{"formula": "cubic HgTe", "sg": "F-43m", "xc": "r²SCAN", "bulk modulus [GPa]": 40, "experimental value": "bulk modulus = 42.3 GPa"}
{"formula": "YBCO-124 (Ba2YCu4O8)", "xc": "r2SCAN+D3", "bulk modulus [GPa]": 124, "experimental value": "bulk modulus = 108.4 GPa (powder, synchrotron X-ray diffraction in helium at room temperature)"}
{"formula": "CrOCl", "sg": "Pmmn", "xc": "rev-vdW-DF2", "calculated least direct gap [eV]": 1.25, "experimental value": "band gap = 3.2 eV"}
{"formula": "Nb3KO8", "sg": "Cmcm", "xc": "AM05", "lattice constant a [Å]": 3.793, "lattice constant b [Å]": 21.502, "lattice constant c [Å]": 8.983, "experimental value": "a = 3.799, b = 21.16, c = 8.903 Å (diffraction, on the paper's own axes)"}
{"formula": "Pt3Ta", "sg": "P2_1/m", "xc": "PET-OMat (a learned potential that was trained on PBE), at its own relaxed structure and not DFT's", "volume [Å³ per atom]": 15.9, "experimental value": "volume = 15.35 Å³/atom (diffraction)"}
{"formula": "β-YF3", "xc": "r2SCANh", "calculated band gap [eV]": 9.87}
{"formula": "BaMnO3", "sg": "P63mc", "xc": "MS2", "spin moment of Mn [μB]": 2.26, "experimental value": "BaMnO3 (hexagonal, P63/mmc): ordered moment = 3 μB (for Mn, 1.8 K)"}
{"formula": "Cr2GeC MAX phase", "xc": "HSE", "formation energy [eV per atom]": 0.05}
{"formula": "sillenite-type Bi12SiO20", "xc": "r2SCAN+D3", "calculated band gap [eV]": 2.91, "experimental value": "band gap = 3.2 eV (single crystal)"}
{"formula": "MoCeO4Cl", "sg": "Pc", "xc": "B3LYP", "spin moment of Ce [μB]": 0.95, "spin moment of Mo [μB]": 0.00}
{"formula": "In2HgS4 thiospinel", "case": "structure from r2SCAN relaxation", "xc": "B3LYP", "calculated least direct gap [eV]": 1.88, "experimental value": "smallest direct gap = 1.75 eV (optical reflection)"}
{"formula": "Bi2Cs3I6Cl3", "sg": "P-3m1", "xc": "HSEsol", "lattice constant a [Å]": 8.206, "lattice constant c [Å]": 9.930, "experimental value": "a = 8.244, c = 10.034 Å (trigonal layered <111> halide perovskite, 300 K, synchrotron powder XRD refinement)"}
{"formula": "sellaite (MgF2)", "xc": "HSE", "lattice constant a [Å]": 4.644, "lattice constant c [Å]": 3.052, "experimental value": "a = 4.623, c = 3.052 Å (tetragonal, 298 K)"}
{"formula": "TlAsSe2", "sg": "P21/c", "xc": "HSE06+D3", "lattice constant a [Å]": 6.155, "lattice constant b [Å]": 23.229, "lattice constant c [Å]": 12.190, "cell angle β [degrees]": 107.98}
{"formula": "InO3H3", "sg": "R-3", "xc": "r2SCAN+rVV10", "volume [Å³ per atom]": 8.9}
{"formula": "Pt2Er", "sg": "Fd-3m", "xc": "SCAN", "lattice constant a [Å]": 7.526, "experimental value": "a = 7.575 Å (diffraction)"}
{"formula": "cubic perovskite TiBaO3", "xc": "rVV10", "elastic constant C33 [GPa]": 288, "elastic constant C44 [GPa]": 121, "elastic constant C66 [GPa]": 121, "experimental value": "C44 = 119 GPa (cubic)"}
{"formula": "Ag2PdO2", "sg": "Immm", "xc": "vdW-DF2", "lattice constant a [Å]": 3.150, "lattice constant b [Å]": 4.684, "lattice constant c [Å]": 10.572, "experimental value": "a = 3.008, b = 4.555, c = 9.898 Å (diffraction, on the paper's own axes)"}
{"formula": "defect chalcopyrite Ga2HgSe4", "case": "structure relaxed with r2SCAN+rVV10", "xc": "HSE06 with spin-orbit coupling", "calculated least direct gap [eV]": 1.75, "experimental value": "smallest direct gap = 1.95 eV (thiogallate, 300 K, optical)"}
{"formula": "rock-salt MgS", "sg": "Fm-3m", "xc": "vdW-DF-cx", "isotropic shear modulus [GPa]": 55.1, "isotropic Young's modulus [GPa]": 133, "isotropic Poisson's ratio": 0.209, "elastic constant C11 [GPa]": 151, "elastic constant C12 [GPa]": 39.1, "elastic constant C13 [GPa]": 39.1}
{"formula": "wurtzite CdSe", "xc": "r²SCAN", "calculated band gap [eV]": 1.08, "experimental value": "band gap = 1.73 eV (bulk)"}
{"formula": "L12 FePd3", "sg": "Pm-3m", "xc": "BEEF-vdW", "volume [Å³ per atom]": 15.1}
{"formula": "defect chalcopyrite In2HgSe4", "xc": "HSEsol", "lattice constant a [Å]": 5.856, "lattice constant c [Å]": 11.509, "experimental value": "a = 5.764, c = 11.8 Å (defect chalcopyrite, 298 K)"}
{"formula": "aluminate sodalite WAl6Ca4O16", "sg": "I-43m", "xc": "rev-vdW-DF2", "isotropic shear modulus [GPa]": 33.6, "isotropic Young's modulus [GPa]": 89.1, "isotropic Poisson's ratio": 0.324, "elastic constant C11 [GPa]": 108, "elastic constant C12 [GPa]": 72.6, "elastic constant C13 [GPa]": 72.6}